First-principles data

Q: What does SevenNet-0 (machine-learned potential) give for Te-I (remark: doubtful: it relaxed to a cell whose proportions differ from the given one's by over 8%)?
A: The bulk modulus is 53 GPa.
In the lab, it shows a bulk modulus of 23 GPa (298 K, isothermal).

Task: estimate the PET-OMAD-S+D3(BJ) (machine-learned potential) result for In5GaTe2Se4 in P3m1.
Answer: bulk modulus 33 GPa

Q: What does MACE-MPA-0 (machine-learned potential) give for Y3AlN4 in R-3m?
A: The bulk modulus is 172 GPa.

Task: estimate the PET-OMAD-S (machine-learned potential) result for Ga2AlP2Sb in P3m1.
Answer: bulk modulus 68 GPa

Q: What does PET-MAD-S 1.6 (machine-learned potential) give for In2PSb in R3m?
A: The bulk modulus is 52 GPa.

Task: estimate the r²SCAN result for Ni in Fm-3m.
Answer: bulk modulus 216 GPa
In experiments on it, the bulk modulus is 186 GPa.

Task: estimate the PET-OMAD-S (machine-learned potential) result for Au3In2Sn in C2/m.
Answer: bulk modulus 81 GPa

Q: What does LDA give for half-Heusler YNiBi?
A: The bulk modulus is 101 GPa.

Q: What does MACE-MPA-0 (machine-learned potential) give for MgZnGe2O6 in R3?
A: The bulk modulus is 181 GPa.

Task: estimate the PBEsol result for In2GaAlSe6 in P-6m2.
Answer: bulk modulus 65 GPa

Task: estimate the SevenNet-0 (machine-learned potential) result for In6NP5 in C222.
Answer: bulk modulus 58 GPa

Task: estimate the rigid-ion Morse (force field) result for Mg2TiGeO6 in R3.
Answer: bulk modulus 175 GPa

Q: What does PW91 give for ScGaN2 in P4/mmm?
A: The bulk modulus is 198 GPa.

Task: estimate the PET-OMAD-S (machine-learned potential) result for chalcopyrite AgAlS2 in I-42d.
Answer: bulk modulus 71 GPa

Task: estimate the r²SCAN+D3(BJ) result for zinc-blende InP in F-43m.
Answer: bulk modulus 69 GPa
In experiments on it, the bulk modulus is 71 GPa (from measured elastic constants).

Task: estimate the PET-OMat-S (machine-learned potential) result for FeCoPd in Imm2.
Answer: bulk modulus 104 GPa

Q: What does PBEsol give for Mn3Si in Pm-3m (on the lattice of Ni3Si)?
A: The bulk modulus is 311 GPa.

Q: What does MACE-MPA-0 (machine-learned potential) give for In2GaP2As in P3m1?
A: The bulk modulus is 63 GPa.

Task: estimate the SevenNet-0 (machine-learned potential) result for Al3GaH12 in R-3m.
Answer: bulk modulus 26 GPa

Task: estimate the SevenNet-l3i5 (machine-learned potential) result for La5YO9 in P3m1.
Answer: bulk modulus 114 GPa

Task: estimate the SevenNet-0 (machine-learned potential) result for LuMnCo in Imma (remark: not the ground state).
Answer: bulk modulus 84 GPa

Task: estimate the r²SCAN result for spinel MgRh2O4.
Answer: bulk modulus 188 GPa

Q: What does PET-OMAD-S (machine-learned potential) give for HfTiWSi6 in P2?
A: The bulk modulus is 161 GPa.

Task: estimate the PET-OMat-S (machine-learned potential) result for IrCo2Pt in C2/m.
Answer: bulk modulus 183 GPa